Calculated properties

DFT-PBEsol predicts that SbNbO4 (Cmmm) (at 12 GPa) has a volume of 12 Å³/atom. In experiments on SbNbO4 (Pna21) at ambient pressure, the volume is 13.47 Å³/atom (diffraction).
rVV10 gives cuprite (copper(I) oxide) a volume of 13 Å³/atom. As measured, it has a volume of 12.96 Å³/atom (diffraction).